Computed values

NbMo2Ge6 (C222) | DFT-r2SCAN | plasma frequency: 2.52 eV | rms Fermi velocity: 3.06 ×10⁵ m/s | resistivity times mean free path: 26.2 ×10⁻¹⁶ Ω m² | lowest plasma frequency: 2.40 eV | highest plasma frequency: 2.62 eV | resistivity times mean free path along best axis: 25.6 ×10⁻¹⁶ Ω m²
hexagonal AsInN2Ti4 (P-6m2) | DFT-r2SCAN | plasma frequency: 2.82 eV | rms Fermi velocity: 2.98 ×10⁵ m/s | resistivity times mean free path: 21.5 ×10⁻¹⁶ Ω m² | lowest plasma frequency: 2.76 eV | highest plasma frequency: 2.84 eV | resistivity times mean free path along best axis: 19.9 ×10⁻¹⁶ Ω m²
orthorhombic PbSnY (Cmcm) | DFT-r2SCAN | plasma frequency: 5.39 eV | rms Fermi velocity: 8.46 ×10⁵ m/s | resistivity times mean free path: 15.2 ×10⁻¹⁶ Ω m² | lowest plasma frequency: 4.64 eV | highest plasma frequency: 6.19 eV | resistivity times mean free path along best axis: 12.1 ×10⁻¹⁶ Ω m²
LaMgAu2Al2 (P-3m1) | DFT-r2SCAN | plasma frequency: 4.77 eV | rms Fermi velocity: 6.13 ×10⁵ m/s | resistivity times mean free path: 13.9 ×10⁻¹⁶ Ω m² | lowest plasma frequency: 3.19 eV | highest plasma frequency: 5.39 eV | resistivity times mean free path along best axis: 11.2 ×10⁻¹⁶ Ω m²
orthorhombic BaF11Ta2 (Ibam) | DFT-r2SCAN | plasma frequency: 0.38 eV | rms Fermi velocity: 1.40 ×10⁵ m/s | resistivity times mean free path: 494 ×10⁻¹⁶ Ω m² | lowest plasma frequency: 0.05 eV | highest plasma frequency: 0.59 eV | resistivity times mean free path along best axis: 215 ×10⁻¹⁶ Ω m²
tetragonal As4CuLa2Pt3 (P-4m2) | DFT-r2SCAN | plasma frequency: 3.45 eV | rms Fermi velocity: 5.64 ×10⁵ m/s | resistivity times mean free path: 25.6 ×10⁻¹⁶ Ω m² | lowest plasma frequency: 2.28 eV | highest plasma frequency: 3.90 eV | resistivity times mean free path along best axis: 20.3 ×10⁻¹⁶ Ω m²
hexagonal Ba2Ga3Mg6 (P-62m) | DFT-r2SCAN | plasma frequency: 3.19 eV | rms Fermi velocity: 4.12 ×10⁵ m/s | resistivity times mean free path: 21.1 ×10⁻¹⁶ Ω m² | lowest plasma frequency: 2.26 eV | highest plasma frequency: 4.51 eV | resistivity times mean free path along best axis: 11.0 ×10⁻¹⁶ Ω m²
monoclinic As4Hf2NiPd3Zr (Pm) | DFT-r2SCAN | plasma frequency: 0.98 eV | rms Fermi velocity: 2.82 ×10⁵ m/s | resistivity times mean free path: 154 ×10⁻¹⁶ Ω m² | lowest plasma frequency: 0.70 eV | highest plasma frequency: 1.12 eV | resistivity times mean free path along best axis: 107 ×10⁻¹⁶ Ω m²
Ca9In4N (I4/m) | DFT-r2SCAN | plasma frequency: 2.18 eV | rms Fermi velocity: 2.59 ×10⁵ m/s | resistivity times mean free path: 28.9 ×10⁻¹⁶ Ω m² | lowest plasma frequency: 2.07 eV | highest plasma frequency: 2.40 eV | resistivity times mean free path along best axis: 26.8 ×10⁻¹⁶ Ω m²
tetragonal Ba2Ge3NiPt4 (P-4m2) | DFT-r2SCAN | plasma frequency: 3.31 eV | rms Fermi velocity: 4.09 ×10⁵ m/s | resistivity times mean free path: 19.6 ×10⁻¹⁶ Ω m² | lowest plasma frequency: 1.55 eV | highest plasma frequency: 3.91 eV | resistivity times mean free path along best axis: 14.4 ×10⁻¹⁶ Ω m²
orthorhombic LaP3Rh5 (Cmcm) | DFT-r2SCAN | plasma frequency: 2.29 eV | rms Fermi velocity: 2.70 ×10⁵ m/s | resistivity times mean free path: 26.9 ×10⁻¹⁶ Ω m² | lowest plasma frequency: 1.29 eV | highest plasma frequency: 2.77 eV | resistivity times mean free path along best axis: 18.8 ×10⁻¹⁶ Ω m²
rhombohedral Au2SbSe (R-3m) | DFT-r2SCAN | plasma frequency: 6.85 eV | rms Fermi velocity: 10.1 ×10⁵ m/s | resistivity times mean free path: 11.3 ×10⁻¹⁶ Ω m² | lowest plasma frequency: 6.46 eV | highest plasma frequency: 7.04 eV | resistivity times mean free path along best axis: 10.7 ×10⁻¹⁶ Ω m²
monoclinic AlCo2La2Mg3 (Cm) | DFT-r2SCAN | plasma frequency: 3.04 eV | rms Fermi velocity: 3.47 ×10⁵ m/s | resistivity times mean free path: 19.7 ×10⁻¹⁶ Ω m² | lowest plasma frequency: 2.62 eV | highest plasma frequency: 3.60 eV | resistivity times mean free path along best axis: 14.2 ×10⁻¹⁶ Ω m²
Ni3Pd3Pt2 (Immm) | DFT-r2SCAN | plasma frequency: 5.55 eV | rms Fermi velocity: 3.58 ×10⁵ m/s | resistivity times mean free path: 7.51 ×10⁻¹⁶ Ω m² | lowest plasma frequency: 4.97 eV | highest plasma frequency: 5.90 eV | resistivity times mean free path along best axis: 6.58 ×10⁻¹⁶ Ω m²
monoclinic Mn8NbZr3 (Cm) | DFT-r2SCAN | plasma frequency: 1.89 eV | rms Fermi velocity: 1.70 ×10⁵ m/s | resistivity times mean free path: 25.5 ×10⁻¹⁶ Ω m² | lowest plasma frequency: 1.80 eV | highest plasma frequency: 2.03 eV | resistivity times mean free path along best axis: 22.3 ×10⁻¹⁶ Ω m²
tetragonal Ga4Ir3La2Pt (P-4m2) | DFT-r2SCAN | plasma frequency: 3.94 eV | rms Fermi velocity: 4.77 ×10⁵ m/s | resistivity times mean free path: 15.8 ×10⁻¹⁶ Ω m² | lowest plasma frequency: 3.09 eV | highest plasma frequency: 4.30 eV | resistivity times mean free path along best axis: 13.1 ×10⁻¹⁶ Ω m²
orthorhombic Mn2RuSi (Pmm2) | DFT-r2SCAN | plasma frequency: 2.63 eV | rms Fermi velocity: 2.52 ×10⁵ m/s | resistivity times mean free path: 20.4 ×10⁻¹⁶ Ω m² | lowest plasma frequency: 1.32 eV | highest plasma frequency: 3.21 eV | resistivity times mean free path along best axis: 13.7 ×10⁻¹⁶ Ω m²
orthorhombic CaSi2Sr2 (Immm) | DFT-r2SCAN | plasma frequency: 1.32 eV | rms Fermi velocity: 3.94 ×10⁵ m/s | resistivity times mean free path: 119 ×10⁻¹⁶ Ω m² | lowest plasma frequency: 0.82 eV | highest plasma frequency: 1.70 eV | resistivity times mean free path along best axis: 69.5 ×10⁻¹⁶ Ω m²
orthorhombic B4Mo3W3 (Amm2) | DFT-r2SCAN | plasma frequency: 5.79 eV | rms Fermi velocity: 5.82 ×10⁵ m/s | resistivity times mean free path: 9.29 ×10⁻¹⁶ Ω m² | lowest plasma frequency: 5.30 eV | highest plasma frequency: 6.03 eV | resistivity times mean free path along best axis: 8.97 ×10⁻¹⁶ Ω m²
trigonal As2CaNi2 (P-3m1) | DFT-r2SCAN | plasma frequency: 4.78 eV | rms Fermi velocity: 5.20 ×10⁵ m/s | resistivity times mean free path: 11.8 ×10⁻¹⁶ Ω m² | lowest plasma frequency: 3.43 eV | highest plasma frequency: 5.33 eV | resistivity times mean free path along best axis: 9.59 ×10⁻¹⁶ Ω m² [expt.: As2CaNi2 (I4/mmm): plasma energy 4.34 eV (single crystal, in the basal plane, 300 K, ab-plane reflectance)]
tetragonal CCo4Fe2Zn2 (I4/mmm) | DFT-r2SCAN | plasma frequency: 3.63 eV | rms Fermi velocity: 4.71 ×10⁵ m/s | resistivity times mean free path: 19.9 ×10⁻¹⁶ Ω m² | lowest plasma frequency: 3.44 eV | highest plasma frequency: 3.99 eV | resistivity times mean free path along best axis: 15.7 ×10⁻¹⁶ Ω m²
Sc6In2CO (Fm-3m) | DFT-r2SCAN | plasma frequency: 2.91 eV | rms Fermi velocity: 3.50 ×10⁵ m/s | resistivity times mean free path: 20.3 ×10⁻¹⁶ Ω m²
orthorhombic Ni5PtRh6 (Cmmm) | DFT-r2SCAN | plasma frequency: 5.72 eV | rms Fermi velocity: 3.83 ×10⁵ m/s | resistivity times mean free path: 6.54 ×10⁻¹⁶ Ω m² | lowest plasma frequency: 5.57 eV | highest plasma frequency: 5.89 eV | resistivity times mean free path along best axis: 6.29 ×10⁻¹⁶ Ω m²
orthorhombic CCo2GeY (Cmcm) | DFT-r2SCAN | plasma frequency: 2.90 eV | rms Fermi velocity: 3.74 ×10⁵ m/s | resistivity times mean free path: 23.2 ×10⁻¹⁶ Ω m² | lowest plasma frequency: 2.85 eV | highest plasma frequency: 2.97 eV | resistivity times mean free path along best axis: 22.8 ×10⁻¹⁶ Ω m²
monoclinic CsPuS4V (P21/m) | r2SCAN+rVV10 | plasma frequency: 0.72 eV | rms Fermi velocity: 1.37 ×10⁵ m/s | resistivity times mean free path: 135 ×10⁻¹⁶ Ω m² | lowest plasma frequency: 0.07 eV | highest plasma frequency: 0.96 eV | resistivity times mean free path along best axis: 78.6 ×10⁻¹⁶ Ω m²
tetragonal AuHfNbTi (P4mm) | DFT-r2SCAN | plasma frequency: 5.03 eV | rms Fermi velocity: 4.28 ×10⁵ m/s | resistivity times mean free path: 8.73 ×10⁻¹⁶ Ω m² | lowest plasma frequency: 4.14 eV | highest plasma frequency: 5.42 eV | resistivity times mean free path along best axis: 7.64 ×10⁻¹⁶ Ω m²
rhombohedral Ca4N8Ta3Zr (R-3m) | DFT-r2SCAN | plasma frequency: 4.65 eV | rms Fermi velocity: 6.19 ×10⁵ m/s | resistivity times mean free path: 14.8 ×10⁻¹⁶ Ω m² | lowest plasma frequency: 3.73 eV | highest plasma frequency: 5.05 eV | resistivity times mean free path along best axis: 12.8 ×10⁻¹⁶ Ω m²
monoclinic CoMn2Na2S6 (C2/m) | DFT-r2SCAN | plasma frequency: 1.16 eV | rms Fermi velocity: 1.86 ×10⁵ m/s | resistivity times mean free path: 73.0 ×10⁻¹⁶ Ω m² | lowest plasma frequency: 0.79 eV | highest plasma frequency: 1.59 eV | resistivity times mean free path along best axis: 43.8 ×10⁻¹⁶ Ω m²
monoclinic CTi3Zn (C2/m) | DFT-r2SCAN | plasma frequency: 2.05 eV | rms Fermi velocity: 2.10 ×10⁵ m/s | resistivity times mean free path: 26.5 ×10⁻¹⁶ Ω m² | lowest plasma frequency: 1.73 eV | highest plasma frequency: 2.21 eV | resistivity times mean free path along best axis: 23.4 ×10⁻¹⁶ Ω m²
orthorhombic InNi2P (Pmmn) | DFT-r2SCAN | plasma frequency: 4.79 eV | rms Fermi velocity: 5.67 ×10⁵ m/s | resistivity times mean free path: 12.7 ×10⁻¹⁶ Ω m² | lowest plasma frequency: 3.49 eV | highest plasma frequency: 5.98 eV | resistivity times mean free path along best axis: 8.70 ×10⁻¹⁶ Ω m²
tetragonal P2Pt7Sc (I4/mmm) | DFT-r2SCAN | plasma frequency: 4.41 eV | rms Fermi velocity: 6.95 ×10⁵ m/s | resistivity times mean free path: 19.0 ×10⁻¹⁶ Ω m² | lowest plasma frequency: 4.27 eV | highest plasma frequency: 4.67 eV | resistivity times mean free path along best axis: 17.2 ×10⁻¹⁶ Ω m²
C1b MnPtSn | DFT-r2SCAN | plasma frequency: 6.38 eV | rms Fermi velocity: 7.39 ×10⁵ m/s | resistivity times mean free path: 9.89 ×10⁻¹⁶ Ω m² | spin polarisation of current: 43 %